DFT results

Within PET-OMat-S (machine-learned potential), hexagonal HfFe₆Si₆ (space group P6/mmm) (remark: not the ground state) is found to have a Hill shear modulus of 87.36 GPa, a polycrystalline Young's modulus (Hill) of 225.3 GPa, a stiffness matrix element C11 of 275.3 GPa, a stiffness matrix element C12 of 161.6 GPa, a stiffness matrix element C13 of 87.03 GPa and a stiffness matrix element C33 of 386.9 GPa.
Within PBEsol, monoclinic Co₃NiC₂ (space group Pm) (+2.4% isotropic strain within the (001) plane) is found to have an average volume per atom of 9.1 Å3/atom.
Within PBE+D3(BJ), monoclinic WMo₃S₈ (space group Cm) (+1.5% [001] uniaxial strain) is found to have a computed electronic band gap of 0.78 eV.
A freestanding sheet of As₄Se₃S₃ (uniaxial Δa/a_0 = +2%, with a the shortest lattice vector) was studied in PBEsol (remark: doubtful), where its CBM depth below vacuum equals 3.71 eV.
orthorhombic BaPbZr₂O₆ (space group Pmm2) (+3% axial strain along [001] at fixed cross-section) was studied in MACE-MPA-0 (machine-learned potential), where its energy relative to the unstrained structure equals 6.918 meV/atom and its uniaxial tensile stress (negative in compression) equals 4.210 GPa.
Zr2MoN3 (space group P-3m1) was studied in PBEsol, where its average volume per atom equals 11.0 Å3/atom.
Within MS2, CdZnGa4O8 (space group F-43m) (remark: doubtful) is found to have a hole effective mass m_h* harmonically averaged over directions of 1.914 mₑ.
Within PBEsol, orthorhombic ZrTiSi₂ (space group Pmmm) (at a pressure of 4 GPa) is found to have an average volume per atom of 15.4 Å3/atom.
tetragonal Sr₂BiNbO₆ (space group I4/m) (at a pressure of 5 GPa) was studied in HSE06@PBE, where its computed minimum direct band gap equals 3.348 eV.
A sheet of WSSe (+2% biaxial strain in its plane) was studied in r2SCAN, where its lowest optical phonon frequency at Γ (imaginary shown as negative) equals 199.4 1/cm.
Within GFN1-xTB (tight binding), orthorhombic C₃Si₇ (space group Imm2) (remark: doubtful: it relaxed to a cell whose proportions differ from the given one's by over 8%) is found to have a lowest optical phonon frequency at Γ (imaginary shown as negative) of 126.5 1/cm.
theta-Ni2Si (space group P63/mmc) was studied in r2SCAN (remark: doubtful: it includes the strain energy of another functional's geometry), where its formation energy per atom equals -0.48 eV per atom. In experiments on Ni2Si (Pnma), the formation enthalpy is -0.486 eV/atom (thermochemical value of Oelsen and Samson-Himmelstjerna).
monoclinic Sn₅GeSi₁₀ (space group P2) (+1% isotropic strain within the (100) plane) was studied in PET-MAD-S 1.6 (machine-learned potential), where its average volume per atom equals 24.8 Å3/atom.
rhombohedral PbCdSe₂ (space group R3m) was studied in LDA, where its average volume per atom equals 31.7 Å3/atom.
Within PBEsol, monoclinic Pb₃ZrTi₂O₉ (space group Pm) is found to have a formation energy per atom of -2.46 eV per atom.
GeCSe4 (space group C2/m) was studied in PBEsol, where its mean distance between the germanium site and the 7 closest atoms equals 2.989 Å.